BaV6O11 (space group P63/mmc) by DFT (r2SCAN) => lattice constant a 5.803 Å, lattice constant c 13.226 Å
orthorhombic B2Os by revPBE => bulk modulus 304 GPa [measured: bulk modulus 343 GPa (equation of state)]
rock-salt CaSe (space group Fm-3m) by DFT-PBEsol => volume 25.3 Å³/atom
RhSi (space group P21/c) by RPBE => volume 13.7 Å³/atom [measured: volume 13.04 Å³/atom (diffraction)]
S3Zr (space group P21/m) by PBE0 => volume 22.6 Å³/atom
AgI (space group F-43m) by PBE0 => calculated band gap 3.17 eV [measured: band gap 2.85 eV (γ)]
Heusler AlNi2Ti by r2SCAN+D3 => magnetic moment 0.00 μB/atom
BiMnO3 (space group C2/c) by vdW-DF2 => formation energy -1.65 eV/atom
C1b MnPtSn by revPBE => volume 20.5 Å³/atom [measured: volume 20.48 Å³/atom (diffraction)]
Ba(IO3)2·H2O (space group C2/c) by B3LYP => calculated least direct gap 5.66 eV
CsGeI3 (space group R3m) by HSEsol => calculated band gap 1.03 eV [measured: band gap 1.63 eV]
Bi2Ge3O9 (space group P63/m) by rVV10 => volume 15.4 Å³/atom [measured: volume 14.86 Å³/atom (diffraction)]
AlH3 (space group R-3c) by DFT (r2SCAN) => volume 8.3 Å³/atom [measured: AlH3 (Pnnm): volume 9.52 Å³/atom (293 K, diffraction)]
AlC2Ti3 (space group P63/mmc) by SCAN => longitudinal speed of sound 9.07 km/s, transverse speed of sound 5.68 km/s, Debye temperature 799 K [measured: longitudinal speed of sound 8880 m/s (312 MAX phase), transverse speed of sound 5440 m/s, or 5.44 km/s (312 MAX phase), Debye temperature 765 K (312 MAX phase, calorimetric)]
B2O10Pb4S (space group P21/c) by r2SCAN+rVV10 => lattice constant a 6.914 Å, lattice constant b 15.777 Å, lattice constant c 9.504 Å, cell angle β 109.77 degrees
AlF6LiSr (space group P-31c) by BLYP => bulk modulus 56 GPa
HgO4S (space group Pmn21) by r2SCANh => volume 12.7 Å³/atom [measured: volume 12.65 Å³/atom (diffraction)]
CaTiSiO5 (space group C2/c) by SCAN => elastic constant C33 257 GPa, elastic constant C44 49.8 GPa, elastic constant C66 69.5 GPa
Ruddlesden-Popper Ba3S7Zr2 (space group P42/mnm) by DFT (r2SCAN) => volume 26.9 Å³/atom [measured: volume 26.32 Å³/atom (153 K, diffraction)]
AlB2-type B2Cr by r2SCAN0 => elastic constant C33 403 GPa, elastic constant C44 170 GPa, elastic constant C66 280 GPa [measured: C33 343.3 GPa (single crystal, 300 K, rectangular parallelepiped resonance), C44 143.1 GPa (single crystal, 300 K, rectangular parallelepiped resonance), C66 233.2 GPa (single crystal, 300 K, rectangular parallelepiped resonance)]
zircon-type EuO4V by HSE06+D3 => volume 13.6 Å³/atom
FeGa3 (space group P42/mnm), using the r²SCAN-relaxed structure by DD-r2SCANH with spin-orbit coupling => calculated least direct gap 1.18 eV
CsErZnSe3 (space group Cmcm) by LAK => formation energy -1.61 eV/atom
Nb4O15Sr5 (space group P-3c1) by DFT (r2SCAN) => lattice constant a 5.671 Å, lattice constant c 22.955 Å [measured: a = 5.666, c = 22.968 Å (293 K, diffraction)]
Au2Sc (space group I4/mmm), using the r²SCAN-relaxed structure by RPA => cohesive energy 4.33 eV per atom
orthorhombic Br3CsPb (space group Pnma), r2SCAN+rVV10 optimized structure by HISS => calculated band gap 2.85 eV
δ-CsI3Sn by r2SCAN+D3 => lattice constant a 10.462 Å, lattice constant b 4.730 Å, lattice constant c 17.782 Å [measured: a = 10.35, b = 4.763, c = 17.684 Å (300 K, diffraction, on the paper's own axes)]
In6S7 (space group P21/m) by DFT-PBEsol => volume 22.6 Å³/atom [measured: volume 22.86 Å³/atom (diffraction)]
Sr2YTaO6 (space group P21/c) by r2SCAN+D3 => volume 14.0 Å³/atom [measured: volume 14.04 Å³/atom (293 K, diffraction)]
1T-FeI2 by HSEsol => lattice constant a 4.020 Å, lattice constant c 6.947 Å [measured: a = 4.04, c = 6.75 Å (CdI2 type)]
zincblende HgTe by optB86b-vdW => volume 35.6 Å³/atom [measured: volume 33.85 Å³/atom (diffraction)]
delafossite CrCuO2 by PBEsol+U, on the crystal relaxed again in that, with a U of 2.8 eV on Cr (remark: the highest polar mode's) => TO phonon at Γ 690 cm⁻¹